[PET-OMat-S+D3(BJ) (machine-learned potential)] Au2CuAgIn4Te8 (Amm2), +2% biaxial strain in the (001) plane: strain energy per atom = 2.885 meV per atom, mean in-plane normal stress in the tension-positive convention = 0.726 GPa
[PBEsol] CuMn2NbO6 (R3) (remark: without LO-TO splitting): ω_max(Γ) = 664 cm-1
[PBEsol] ordered CdS0.75Se0.25 (Pm): electron effective mass = 0.10 mₑ
[revTPSS] CoCuAl2 (I4/mmm): cell volume per atom = 12.0 Å^3/atom
[r2SCAN] GeO4Ti (P-4m2) (remark: doubtful): harmonic average of the effective mass of holes over crystal directions = 1.168 mₑ
[r2SCAN] AgPd2S4 (P2/m): ρ = 5.515 g/cm^3, ⟨d_NN⟩ = 2.387 angstrom, a-axis length = 6.271 angstrom, unit cell dimension b = 7.167 angstrom, lattice parameter c = 6.772 angstrom, lattice parameter β (conventional cell) = 117.4 degrees
[GFN1-xTB (tight binding)] Ir6Pt (C2/m): B_0 = 197 GPa
[HSE06] NbPt3 (Pm-3m), -1.5% uniaxial strain along [001]: calculated E_g = 0.00 eV
[HSE06] Ag2CdS4Si (I-42m): calculated E_g = 2.06 eV [experiment: Ag2CdS4Si (Pmn21): band gap 2.56 eV (powder, diffuse reflectance)]
[sX-LDA] C4H5N3O2 (P1), at 2 GPa: calculated E_g = 2.58 eV
[r2SCAN] Pb2Ge3C (Cm), at 8 GPa: a-axis length = 12.99 angstrom, unit cell dimension b = 3.915 angstrom, lattice parameter c = 5.636 angstrom, ρ = 8.226 g/cm^3, ⟨d_NN⟩ = 2.203 angstrom, minimum first-shell coordination distance d_min of Pb = 2.252 angstrom
[LDA] Ge4Ni4Zr3 (Immm): electronic density of states near the Fermi level (within about 0.4 eV) = 0.449 states/eV per atom